At the revPBE+D3(BJ) level, the (100) face of rutile germania (film thickness 8.9 Å) shows an electron affinity of 6.07 eV.
According to DFT-r2SCAN, LaY3Zr4O14 in R-3m has a mixing energy relative to La2Zr2O7 and Y2Zr2O7 in the Fd-3m structure of 3.553 meV atom⁻¹.
At the PET-OMAD-S (machine-learned potential) level, the neutral C vacancy (site 4 of 4) in GeSi9C4 in Cm (pure-element reservoirs, 42-atom supercell) shows a formation energy E_f of 0.22 eV.
According to RPBE, the (010) face of distrontium silicide (Sr2Si) in Pnma (film thickness 5.1 Å) has a valence band maximum below the vacuum level of 0.23 eV.
At the TPSS level, Sn substituting for P in Al2AsP in P-4m2 (1 in 8) (remark: doubtful: it includes the strain energy of another functional's geometry) shows an energy of substitution of 3.00 eV.
According to DFT-PBEsol, the (001) face of rutile-type zirconium dioxide (film thickness 4.8 Å) has an electron affinity of 2.14 eV. In the lab, ZrO2 (phase not stated) shows an electron affinity of 2.4 eV.
According to LAK, Ru in Fm-3m has a volume per atom of 14.1 A^3/atom. When Ru (P63/mmc) is measured, the volume is 13.55 Å³/atom (diffraction).
At the LAK level, SnBiSbTe4 in C2/m (remark: doubtful: it includes the strain energy of another functional's geometry) shows an E_form of 0.06 eV/atom.